First-principles data

At the MEAM (force field) level, MnCo7 [No. 123] (+2% biaxial strain in the (001) plane) shows an E_strain of 3.001 meV per atom and an average in-plane normal stress (+ tensile, − compressive) of 2.314 GPa.

At the DFT-r2SCAN level, InAlNSb [No. 156] shows a formation enthalpy of -0.09 eV atom⁻¹.

In experiments on unstrained NiF2 (P42/mnm), the ordered moment is 1.99 μB (for Ni, at a low temperature). According to PBE+U, rutile NiF2 (-1.2% biaxial strain in the (001) plane) has a largest atomic spin magnetic moment of 1.870 μ_B, an E_strain of 2.087 meV per atom and an average in-plane normal stress (+ tensile, − compressive) of -2.054 GPa.

As measured, H2O (ice, P63/mmc) has a formation enthalpy of -292.72 kJ/mol (298 K). At the PBE+D4 level, H2O [No. 20] (remark: doubtful: it includes the strain energy of another functional's geometry) shows a formation enthalpy of -1.04 eV atom⁻¹.

At the PET-OMat-S (machine-learned potential) level, ordered Al0.5Ga0.5As [No. 115] (+1.6% biaxial strain in the (001) plane) shows an E_strain of 3.850 meV per atom and an average in-plane normal stress (+ tensile, − compressive) of 1.600 GPa.

At the DFT-PBEsol level, VPbS2 [No. 194] (-2% biaxial strain in the (11-20) plane) shows a mean atomic volume of 18.9 Å3/atom.

At the RPBE level, Sc3Zn [No. 221] shows a mean atomic volume of 22.2 Å3/atom.

According to DFT-PBEsol, HfWN2 [P-6m2] (at 4 GPa) has a near-Fermi-level density of states (DOS, window half-width ≈ 0.2 eV) of 0.314 states/eV per atom and an average electron speed at the Fermi level of 2.874 10⁵ m/s.

At the PW91 level, a sheet of C shows a WF of 4.49 eV.

At the HSE06@PBE level, TlAlF4 [I4/mcm] (-0.75% biaxial strain in the (110) plane) shows a calculated electronic band gap of 5.26 eV.

According to DFT-PBE, IrCu [No. 123] has an elastic modulus C13 of 197.2 GPa, an elastic modulus C33 of 234.5 GPa, an elastic modulus C44 of 100.9 GPa, an unscreened plasma energy averaged over polarisation directions of 7.276 eV, an intraband plasma frequency ωp (E ∥ ab) of 7.888 eV and a ħω_p,c of 5.862 eV.

According to DFT-HSE06, ordered Mg0.25Cd0.5Zn0.25O [No. 156] has a calculated electronic band gap of 1.50 eV.

According to DFT-r2SCAN, ordered Hf0.5Zr0.5N [No. 59] (+2% biaxial strain in the (001) plane) has a mean atomic volume of 12.1 Å3/atom.

When unstrained Co (hcp, P63/mmc) is measured, a = 2.51, c = 4.068 Å (298 K). When unstrained Co (hexagonal, P63/mmc) is measured, the density is 8.8 g/cm³ (293 K). At the DFT-PBEsol level, α-Co [No. 194] (+2.4% biaxial strain in the (0001) plane) shows a unit cell dimension a of 2.513 Å, a c of 3.909 Å, a mass per unit volume of 9.152 g/cm³, an average nearest-neighbor distance of 2.434 Å, a shortest bond length from Co to its first coordination sphere of 2.434 Å and a maximum first-shell Co–neighbour separation r_max of 2.513 Å.

At the DFT-PBE level, ordered Ge1.5Si1.5N4 [No. 174] (-1% uniaxial strain along [0001]) shows an E_strain of 1.698 meV per atom and a uniaxial stress (tension positive) of -4.243 GPa.

According to DFT-PBEsol, Sr3TiRuO7 [No. 107] (-4.5% biaxial strain in the (110) plane) (remark: doubtful) has a largest atomic spin magnetic moment of 0.148 μ_B.

According to SevenNet-l3i5 (machine-learned potential), In3Ga2P3As2 [Imm2] (-0.5% biaxial strain in the (001) plane) has an E_strain of 0.401 meV per atom and an average in-plane normal stress (+ tensile, − compressive) of -0.506 GPa.

At the PET-OMat-S (machine-learned potential) level, AuCuSn2 [No. 164] (+1.5% biaxial strain in the (0001) plane) shows an E_strain of 3.525 meV per atom and an average in-plane normal stress (+ tensile, − compressive) of 1.745 GPa.

At the PET-OMat-S (machine-learned potential) level, Ta2AgAl [No. 47] shows a mean atomic volume of 17.3 Å3/atom.

At the PBE+U level, Ag4VFe3O8 [No. 1] shows a mean atomic volume of 12.9 Å3/atom.

At the MACE-MPA-0 (machine-learned potential) level, Ir3Ag3Sb2 [No. 99] shows an elastic modulus C44 of 23.11 GPa.

At the optB86b-vdW level, ordered W0.5Mo0.5SSe [No. 156] (-0.75% biaxial strain in the (0001) plane) shows a me* of 0.51 mₑ.

According to PET-MAD-S 1.6 (machine-learned potential), Mg5In [No. 189] (+2.4% biaxial strain in the (0001) plane) has an E_strain of 5.299 meV per atom and an average in-plane normal stress (+ tensile, − compressive) of 1.584 GPa.

At the DFT-PBEsol level, ordered Sn0.25Ge0.5Si0.25O2 [No. 65] (-1.5% uniaxial strain along [100]) shows a mean atomic volume of 9.6 Å3/atom.

At the SevenNet-0 (machine-learned potential) level, Mg6N2PSb [No. 123] (-3.6% uniaxial strain along [110]) shows a mean atomic volume of 15.5 Å3/atom.

According to DFT (LDA), CoNiGe4 [No. 166] (-0.5% uniaxial strain along [0001]) has a near-Fermi-level density of states (DOS, window half-width ≈ 0.2 eV) of 0.316 states/eV per atom, an E_strain of 0.129 meV per atom and a uniaxial stress (tension positive) of -0.678 GPa.

At the DFT (LDA) level, Au4CuAl5 [P-6m2] shows a mean atomic volume of 15.6 Å3/atom.

At the DFT-PBEsol level, ordered Na0.75Li0.25Cl0.75I0.25 [No. 160] (+2% biaxial strain in the (0001) plane) shows a me* of 0.38 mₑ.

At the PET-MAD-S 1.6 (machine-learned potential) level, AlSr2VO6 [P4/mmm] (remark: without LO-TO splitting) shows a highest Γ-point phonon frequency of 707 cm-1.

At the DFT-PBEsol level, AlBNAs [No. 25] shows a maximum first-shell N–neighbour separation r_max of 1.565 Å.

According to SevenNet-l3i5 (machine-learned potential), NbCrGe [P3m1] (remark: doubtful: it relaxed to a cell whose proportions differ from the given one's by over 8%; without LO-TO splitting) has a highest Γ-point phonon frequency of 296 cm-1.

According to HSEsol, GeSc2Se2Te2 [No. 119] has a calculated direct band gap of 0.941 eV.